Calculated properties

## rhombohedral LaGaO3 in #167, +0.75% uniaxial strain parallel to [0001]
PBE results
cell volume per atom: 12.2 Å³ per atom
measured: unstrained LaGaO3 (R-3c): volume = 11.91 Å³/atom (diffraction)

## NaLaZr2O6 in #123
PBEsol results
cell volume per atom: 13.8 Å³ per atom

## WSe3 in P21/c
PBEsol results
formation enthalpy: -0.07 eV per atom

## GeSb2S4 in R3m, at 6 GPa
LDA results
cell volume per atom: 19.6 Å³ per atom

## wurtzite AlN in #186, under biaxial strain of +1.6% in the (10-10) plane, other dimensions fixed
PET-MAD-S 1.6+D3(BJ) (machine-learned potential) results
strain energy: 7.572 meV atom⁻¹
⟨σ∥⟩ (tension positive): 7.095 GPa

## Cd2ZnSSe2 in #119
PBEsol0 results
calculated lowest direct band-gap energy E_dir: 2.253 eV

## SnO2 in #180
rigid-ion Morse (force field) results
cell volume per atom: 24.0 Å³ per atom
measured: SnO2 (P42/mnm): volume = 11.92 Å³/atom (diffraction)

## HgZn5Te6 in #6
PBEsol+D3(BJ) results
hole effective mass (harmonic mean over directions): 0.145 m₀